First-principles data

SrGeSb (space group R3) | PET-OMAD-S (machine-learned potential) (remark: without LO-TO splitting) | top zone-centre optical mode: 221 1/cm
hexagonal In2Ga (space group P-62m) | PBE (remark: doubtful: it includes the strain energy of another functional's geometry) | E_f: 0.0 eV per atom
Hf3ZrO8 (space group Pmm2), +2.25% biaxial strain in the (100) plane | PBE0@PBE | calculated VBM–CBM gap: 7.0 eV
monoclinic Nb4SiCN2 (space group C2/m) | PBE | shortest C–X distance (X in the first shell): 2.128 angstrom | longest C bond length in the first coordination shell: 2.229 angstrom
CaCd2P2 (space group P-3m1), +0.8% uniaxial strain along [11-20] | HSE06@PBE | calculated minimum vertical band gap: 1.654 eV [measured: unstrained CaCd2P2 (P-3m1): band gap 1.58 eV (powder, photoluminescence)]
trigonal KAlMo2O8 (potassium aluminum molybdate) (space group P-3m1), -2.4% biaxial strain in the (0001) plane | PBE | average volume per atom: 16 Å^3/atom
rhombohedral HfSn3S8 (space group R-3m), +1.5% biaxial strain in the (0001) plane, other dimensions held | PBE0@PBE | calculated VBM–CBM gap: 2.3 eV
trigonal Ba5Ta2V2O15 (space group P-3m1) | r²SCAN | max. atomic spin moment ms: 0.000 μ_B
monoclinic Ti2Re2Se7Te (space group Pm) | SevenNet-0 (machine-learned potential) (remark: doubtful: it includes the strain energy of another functional's geometry) | E_f: -0.6 eV per atom
rhombohedral CrFeCo4Ge2 (space group R-3m) | PBEsol | max. atomic spin moment ms: 2.828 μ_B
monoclinic W3Mo2 (space group C2/m), +2% biaxial strain in the (010) plane, other dimensions held | PET-OMAD-S (machine-learned potential) | strain energy: 23.66 meV atom⁻¹ | avg. in-plane stress (+ = tension): 11.60 GPa
CuPt-ordered InGaSb2 (space group R3m) | PET-OMat-S (machine-learned potential) | frequency of the lowest Γ-point optical mode (negative values denote imaginary frequencies): 30.54 1/cm
orthorhombic Ga2BAs3 (space group Imm2) | PBE | harmonic mean of the directional hole effective masses: 0.102 m_0
monoclinic Cd2YNbO6 (space group Cc), on the lattice of Mg2YNbO6 | r²SCAN | calculated VBM–CBM gap: 3.2 eV
tetragonal MgGd2Ge2 (space group P4/mbm) | PBE | a: 7.348 angstrom | unit-cell parameter c: 4.288 angstrom | D_calc: 6.944 g/cm3 | mean nearest-neighbour distance: 2.797 angstrom | shortest Ge–X distance (X in the first shell): 2.551 angstrom | longest Ge bond length in the first coordination shell: 2.551 angstrom [measured: a = 7.291, c = 4.283 Å (diffraction)]
trigonal Cd2Zn2S3Se (space group P3m1) | RPBE | shear modulus (VRH average): 17.98 GPa | Young's modulus (Voigt–Reuss–Hill average): 48.14 GPa | elastic stiffness coefficient c11: 73.79 GPa | elastic stiffness coefficient c12: 35.31 GPa | elastic stiffness coefficient c13: 33.46 GPa
ZrVSb2Cl2, 2D sheet | MACE-MPA-0 (machine-learned potential) | E_f: -0.8 eV per atom
tetragonal Bi2CoNiO6 (space group P4mm), -1% uniaxial strain along [001] | rev-vdW-DF2 | a: 3.719 angstrom | unit-cell parameter c: 8.342 angstrom | D_calc: 9.088 g/cm3 | mean nearest-neighbour distance: 1.983 angstrom | shortest Co–X distance (X in the first shell): 1.831 angstrom | longest Co bond length in the first coordination shell: 1.884 angstrom
SnO, sheet, +4.8% uniaxial strain along a shortest lattice vector, other dimensions held | PBE | strain energy: 8.421 meV atom⁻¹ | uniaxial membrane stress (negative in compression): 1.542 N/m
monoclinic CoCu (space group C2/m) | EAM (force field) | frequency of the lowest Γ-point optical mode (negative values denote imaginary frequencies): 92.20 1/cm
hexagonal NbC (niobium monocarbide) (space group P63mc) | PBEsol | density of states within about 0.4 eV of the Fermi energy: 0.467 states/eV per atom
orthorhombic V2O5 (vanadium(V) oxide) (space group Pmmn), +2% uniaxial strain along [100] | r²SCAN | calculated VBM–CBM gap: 1.6 eV [measured: unstrained V2O5 (Pmmn): band gap 2.23 eV]
rhombohedral Li6CdZn (space group R-3m) | MACE-MPA-0 (machine-learned potential) | bulk modulus B: 18 GPa
CaHCl (space group P63/mmc) | PBEsol | D_calc: 2.577 g/cm3 | mean nearest-neighbour distance: 2.444 angstrom | a: 3.793 angstrom | unit-cell parameter c: 7.918 angstrom | mean distance between the calcium site and the 3 closest atoms: 2.190 angstrom [measured: CaHCl (PbClF type, P4/nmm): density 2.45 g/cm³ (298 K)]
Nb2Ti3W3N8 (space group P3m1) | PBEsol | density of states within about 0.4 eV of the Fermi energy: 0.344 states/eV per atom
La2O2Te (space group I4/mmm) | r²SCAN | frequency of the lowest Γ-point optical mode (negative values denote imaginary frequencies): 72.84 1/cm
trigonal Re4S5Se3 (space group P3m1) | LDA | density of states within about 0.4 eV of the Fermi energy: 0.730 states/eV per atom
monoclinic Nb4SbAsP2 (space group Pc) | PBEsol | a: 4.889 angstrom | cell parameter along the b axis: 9.740 angstrom | unit-cell parameter c: 6.292 angstrom | D_calc: 7.591 g/cm3 | mean nearest-neighbour distance: 2.534 angstrom | angle between the a and c axes of the conventional cell: 113.0 deg
CaTiCl5 (space group C2/c), +0.75% uniaxial strain along [001] | PBEsol | magnetic moment: 0.1 μB/atom
In2Ge4O11 (space group P-1) | MACE-MPA-0+D3(BJ) (machine-learned potential) | bulk modulus B: 42 GPa
tetragonal Cr3SnP (space group P-421m) | PBEsol (remark: doubtful) | magnetic moment: 0.2 μB/atom
hexagonal-diamond germanium (space group P63/mmc), +2.4% biaxial strain in the (10-10) plane | PBEsol | unit-cell parameter c: 6.755 angstrom | D_calc: 5.085 g/cm3 | mean nearest-neighbour distance: 2.464 angstrom | shortest Ge–X distance (X in the first shell): 2.464 angstrom | longest Ge bond length in the first coordination shell: 2.516 angstrom | out-of-plane strain normal to (10-10): -0.969 % [measured: Ge (P63/mmc): a = 3.986, c = 6.577 Å (nanostructure, synchrotron X-ray diffraction); unstrained Ge (fcc, Fd-3m): density 5.32 g/cm³ (293 K)]